NbP (space group #109)
functional: MACE-MPA-0 (machine-learned potential)
c$_{44}$: 97.81 GPa
Voigt-Reuss-Hill Poisson ratio ν$_{VRH}$: 0.271
v$_L$ (polycrystal): 7.242 km s⁻¹
transverse elastic wave velocity in the polycrystal: 4.058 km s⁻¹
Debye characteristic temperature from elastic data: 538.8 K
lab value: C44 = 109 GPa (tetragonal non-centrosymmetric, single crystal, 77 K, ultrasound pulse-echo)

Ti3MoSi8 (space group C222), -1% biaxial strain in the (001) plane
functional: CHGNet 0.3.0 (machine-learned potential)
energy difference ΔE with respect to the unstrained lattice: 1.656 meV per atom
half-trace of the in-plane stress tensor (compression negative): -1.849 GPa

ordered Ge$_{0.25}$Si$_{0.75}$O$_2$ (space group #47), at p = 5 GPa
functional: LDA
volume per atom: 8.0 Å³ per atom

Ti (space group P6/mmm)
functional: LDA
DOS within ~0.2 eV of E$_F$: 0.984 states/eV per atom
average Fermi velocity: 2.321 10⁵ m/s

β-MgPd3 (space group Pm-3m)
functional: PET-OMat-S (machine-learned potential)
ΔE$_f$: -0.48 eV atom⁻¹

LiO$_4$Br, two-dimensional structure, with the lattice vectors of LiO$_4$I
functional: PBE0@PBE
IP: 10.00 eV

wurtzite InAs (space group P63mc), +2.4% biaxial strain in the (11-20) plane, other dimensions held
functional: LDA
lowest zone-center optical phonon frequency (negative if imaginary): 42.12 1/cm

In2GaAlSb4 (space group Pmm2), +1% biaxial strain in the (001) plane
functional: SevenNet-l3i5 (machine-learned potential)
volume per atom: 33.4 Å³ per atom

CrTiCN (space group #47), under +1.5% shear between [010] and [001]
functional: PBE
DOS within ~0.4 eV of E$_F$: 0.211 states/eV per atom
largest single-site spin moment (m$_{max}$): 2.242 μB
energy difference ΔE with respect to the unstrained lattice: 1.203 meV per atom
σ$_{shear}$: 2.722 GPa

MgCdZn$_2$S$_4$ (space group #6)
functional: PET-OMAD-S (machine-learned potential)
volume per atom: 21.4 Å³ per atom

Co$_2$PtNi (space group #65), [001] axis strained by -2.25%, remaining dimensions unchanged
functional: EAM (force field)
energy difference ΔE with respect to the unstrained lattice: 5.865 meV per atom
uniaxial tensile stress (negative in compression): -7.289 GPa

ReO3-type WO$_3$, biaxially strained by +1.5% in the (110) plane
functional: PBEsol
remark: doubtful
hole eff. mass (directional harmonic avg.): 1.718 m₀

HoFe8Pb3 (space group C2/c, No. 15)
functional: PBE
volume per atom: 16.7 Å³ per atom

SrCo$_2$As$_2$ (space group #139)
functional: PBE
calculated bandgap: 0.00 eV

AlB2-type YB$_2$, +2% (0001) biaxial strain, out-of-plane dimension fixed
functional: r2SCAN
lowest zone-center optical phonon frequency (negative if imaginary): 334.6 1/cm

CaZn$_2$S$_2$Te (space group #44)
functional: PBEsol
calculated minimum direct band gap: 0.744 eV

alpha-BiB$_3$O$_6$, biaxially strained by +2.25% in the (100) plane
functional: PBEsol
CBM effective mass: 0.97 m₀

H$_4$SnN$_2$F$_2$ (space group #12), under +1.5% shear between [001] and [010]
functional: rev-vdW-DF2
calculated minimum direct band gap: 3.076 eV

ordered Ta$_{0.8}$Nb$_{0.2}$C (space group #139), under +3.6% shear between [001] and [110]
functional: PBE
average nearest-neighbor distance: 2.233 Å
min. Nb–1NN distance: 2.240 Å
longest Nb–neighbour distance in the first coordination sphere: 2.248 Å

Mg$_6$GeZnSe$_8$ (space group #12)
functional: LDA
calculated bandgap: 0.43 eV

BaFI (space group #129), with the lattice vectors of BaFBr
functional: PBEsol
remark: without LO-TO splitting
ω$_{max}$(Γ): 276 1/cm

TiGeO4 (space group Pmmm)
functional: HSE06
calculated bandgap: 2.97 eV

ordered Ta$_{0.5}$Nb$_{0.5}$N (space group #25), at p = 6 GPa
functional: PBEsol
DOS within ~0.2 eV of E$_F$: 0.068 states/eV per atom

InGa3As2Sb2 (space group Cmm2), -1% biaxial strain in the (001) plane
functional: PBE
lattice constant a: 8.510 Å
cell parameter along the b axis: 8.550 Å
lattice parameter c: 6.163 Å
D$_{calc}$: 5.313 g/cm³
average nearest-neighbor distance: 2.585 Å
min. In–1NN distance: 2.663 Å